Computed values

crystal	symmetry	case	functional	result	experiment
cubic perovskite AgO3Ta	-	-	DFT (r2SCAN)	crystal density 9.022 g/cm3; avg. NN distance rNN 2.143 Å; cell parameter a 3.958 Å; average distance from the Ag site to its 12 nearest neighbors 2.799 Å	AgO3Ta (perovskite type): density 9.244 g/cm³ (X-ray cell volume)
tetragonal BaO2	I4/mmm	-2% uniaxial strain along [100]	DFT (r2SCAN)	crystal density 5.697 g/cm3; avg. NN distance rNN 1.892 Å; minimum distance from O to its nearest neighbors 1.492 Å; maximum first-shell O–neighbour separation r_max 1.492 Å; average strain perpendicular to the loading direction 0.607 %	unstrained BaO2 (tetragonal, I4/mmm): density 5.43 g/cm³
Mg-In-Cu compound MgInCu	P4/nmm	-	DFT (r2SCAN)	crystal density 5.947 g/cm3; avg. NN distance rNN 2.775 Å; cell parameter a 3.118 Å; lattice parameter c 11.64 Å; average distance from the In site to its 14 nearest neighbors 3.386 Å	-
CrB-type SiSr	Cmcm	-	DFT (r2SCAN)	crystal density 3.471 g/cm3; avg. NN distance rNN 2.875 Å; average bond length from Sr to its 7 closest atoms 3.297 Å	density 3.49 g/cm³ (X-ray)
CGa3N3Sn	Pm	-	DFT (r2SCAN)	crystal density 6.299 g/cm3; avg. NN distance rNN 1.987 Å; cell parameter a 5.350 Å; unit-cell parameter b 3.307 Å; lattice parameter c 5.690 Å; conventional-cell β 90.28 °	-
Ta3Ru	Fm-3m	-	DFT (r2SCAN)	crystal density 16.03 g/cm3; avg. NN distance rNN 2.788 Å; cell parameter a 6.438 Å; average distance from the Ta site to its 8 nearest neighbors 2.788 Å	-
LaBiGa2O6 (lanthanum bismuth gallium oxide)	Imm2	-	DFT (r2SCAN)	crystal density 8.231 g/cm3; avg. NN distance rNN 2.041 Å; cell parameter a 5.484 Å; unit-cell parameter b 7.695 Å; lattice parameter c 5.577 Å; average distance from the Ga site to its 6 nearest neighbors 1.983 Å	-
AuAlS2 (gold aluminum sulfide)	Pccm	-	r2SCAN+D3(BJ)	crystal density 5.440 g/cm3; avg. NN distance rNN 2.288 Å; cell parameter a 4.538 Å; unit-cell parameter b 6.481 Å; lattice parameter c 5.980 Å; minimum Au–neighbor distance d_min 2.320 Å	-
MgAuGa	F-43m	-	DFT (r2SCAN)	crystal density 8.121 g/cm3; avg. NN distance rNN 2.683 Å; cell parameter a 6.197 Å; average distance from the Ga site to its 4 nearest neighbors 2.683 Å	-
Sr-Cu compound Sr2Cu	Fm-3m	-	DFT (PBEsol)	crystal density 3.773 g/cm3; avg. NN distance rNN 3.244 Å; cell parameter a 7.491 Å; average distance from the Cu site to its 8 nearest neighbors 3.244 Å	-
Cu2MgTiS2Se2	Fmm2	-	hybrid DFT (HSE06)	crystal density 4.080 g/cm3; avg. NN distance rNN 2.341 Å; cell parameter a 7.943 Å; unit-cell parameter b 7.964 Å; lattice parameter c 10.84 Å; average distance from the Mg site to its 4 nearest neighbors 2.519 Å	-
AgF6Se	Fm-3m	-	DFT (r2SCAN)	crystal density 3.506 g/cm3; avg. NN distance rNN 1.916 Å; cell parameter a 8.291 Å; average distance from the Se site to its 6 nearest neighbors 1.864 Å	-
Cs2AuPbF6 (cesium gold lead fluoride)	Fm-3m	-	DFT (r2SCAN)	crystal density 6.488 g/cm3; avg. NN distance rNN 2.509 Å; cell parameter a 9.293 Å; average distance from the Au site to its 6 nearest neighbors 2.312 Å	-
HfGaZn	Imma	-	DFT (r2SCAN)	crystal density 10.68 g/cm3; avg. NN distance rNN 2.716 Å; cell parameter a 5.110 Å; unit-cell parameter b 5.228 Å; lattice parameter c 7.301 Å; average distance from the Zn site to its 6 nearest neighbors 2.574 Å	-
C3Ge2	C2/m	-	hybrid DFT (HSE06)	crystal density 5.622 g/cm3; avg. NN distance rNN 1.761 Å; cell parameter a 15.75 Å; unit-cell parameter b 3.113 Å; lattice parameter c 4.549 Å; conventional-cell β 106.2 °	-
ordered Al0.5Ga0.5TaO4	Cm	-	DFT (r2SCAN)	crystal density 6.712 g/cm3; avg. NN distance rNN 1.876 Å; cell parameter a 12.30 Å; unit-cell parameter b 3.795 Å; lattice parameter c 6.527 Å; conventional-cell β 107.7 °	-
Ag-Au-In compound AgAuIn4	P4/mmm	-	DFT (r2SCAN)	crystal density 8.877 g/cm3; avg. NN distance rNN 2.851 Å; cell parameter a 4.659 Å; lattice parameter c 6.586 Å; average distance from the Ag site to its 8 nearest neighbors 2.855 Å	-
ordered FeCo2Al0.5Ga0.5C	I4/mmm	-	DFT (r2SCAN)	crystal density 7.362 g/cm3; avg. NN distance rNN 2.029 Å; cell parameter a 5.318 Å; lattice parameter c 7.466 Å; average bond length from Al to its 12 closest atoms 2.653 Å; average bond length from Ga to its 12 closest atoms 2.653 Å	-
La2InSi	P4/mmm	-	DFT (r2SCAN)	crystal density 6.251 g/cm3; avg. NN distance rNN 3.204 Å; cell parameter a 3.951 Å; lattice parameter c 7.160 Å; average distance from the Si site to its 8 nearest neighbors 3.191 Å	-
Pd7PtB4 (palladium platinum boride)	Cm	-	DFT (r2SCAN)	crystal density 10.67 g/cm3; avg. NN distance rNN 2.105 Å; cell parameter a 9.340 Å; unit-cell parameter b 6.315 Å; lattice parameter c 6.949 Å; conventional-cell β 131.7 °	-
Ti-Ir-Cu compound Ti4IrCu3	P4mm	-	DFT (r2SCAN)	crystal density 8.259 g/cm3; avg. NN distance rNN 2.577 Å; cell parameter a 4.388 Å; lattice parameter c 5.998 Å; average distance from the Ir site to its 14 nearest neighbors 2.808 Å	-
Hf4PSi	I422	-	DFT (r2SCAN)	crystal density 11.86 g/cm3; avg. NN distance rNN 2.703 Å; cell parameter a 6.451 Å; lattice parameter c 5.199 Å; average distance from the Si site to its 10 nearest neighbors 2.724 Å	-
AgAlS2 (silver aluminum sulfide)	C2	-	DFT (PBEsol)	crystal density 3.906 g/cm3; avg. NN distance rNN 2.296 Å; cell parameter a 8.730 Å; unit-cell parameter b 8.879 Å; lattice parameter c 5.997 Å; conventional-cell β 133.3 °	AgAlS2 (chalcopyrite, I-42d): density 3.94 g/cm³
Li2S2ScSe2Tl	P1	-	hybrid DFT (HSE06)	crystal density 4.029 g/cm3; avg. NN distance rNN 2.491 Å; cell parameter a 5.877 Å; unit-cell parameter b 5.881 Å; lattice parameter c 7.120 Å; average bond length from Tl to its 4 closest atoms 2.597 Å	-
La4SiSeS2	P2/m	-	DFT (r2SCAN)	crystal density 5.452 g/cm3; avg. NN distance rNN 3.000 Å; cell parameter a 7.365 Å; unit-cell parameter b 4.286 Å; lattice parameter c 7.441 Å; conventional-cell β 109.5 °	-
Y-Ni-Al compound YNiAl	P-62m	-	DFT (r2SCAN)	crystal density 5.356 g/cm3; avg. NN distance rNN 2.680 Å; cell parameter a 6.947 Å; lattice parameter c 3.885 Å; mean distance between the Ni site and its first-shell neighbors 2.740 Å	a = 7.045, c = 3.845 Å (hexagonal ZrNiAl type, 300 K, powder XRD)
BaGa6	P4/mmm	-	DFT (r2SCAN)	crystal density 5.930 g/cm3; avg. NN distance rNN 2.631 Å; cell parameter a 4.437 Å; lattice parameter c 7.904 Å; average distance from the Ba site to its 16 nearest neighbors 3.466 Å	-
CuGaZn	P4/nmm	-	DFT (r2SCAN)	crystal density 7.080 g/cm3; avg. NN distance rNN 2.470 Å; cell parameter a 4.013 Å; lattice parameter c 5.787 Å; average distance from the Zn site to its 4 nearest neighbors 2.484 Å	-
CdSn4O5 (cadmium tin oxide)	I-4m2	-	DFT (PBEsol)	crystal density 6.029 g/cm3; avg. NN distance rNN 2.202 Å; cell parameter a 3.606 Å; lattice parameter c 28.26 Å; average distance from the Sn site to its 4 nearest neighbors 2.313 Å	-
CuZn3Te4	P-43m	-	DFT (PBEsol)	crystal density 5.953 g/cm3; avg. NN distance rNN 2.562 Å; cell parameter a 5.989 Å; average distance from the Cu site to its 4 nearest neighbors 2.531 Å	-
AlAsC2Mo4	P-6m2	-	DFT (r2SCAN)	crystal density 7.918 g/cm3; avg. NN distance rNN 2.273 Å; cell parameter a 3.102 Å; lattice parameter c 12.83 Å; average distance from the Mo site to its 3 nearest neighbors 2.122 Å	-
Ta3Sb (tantalum antimonide)	Pm-3m	-	DFT (r2SCAN)	crystal density 14.96 g/cm3; avg. NN distance rNN 2.966 Å; cell parameter a 4.194 Å; average distance from the Ta site to its 12 nearest neighbors 2.966 Å	-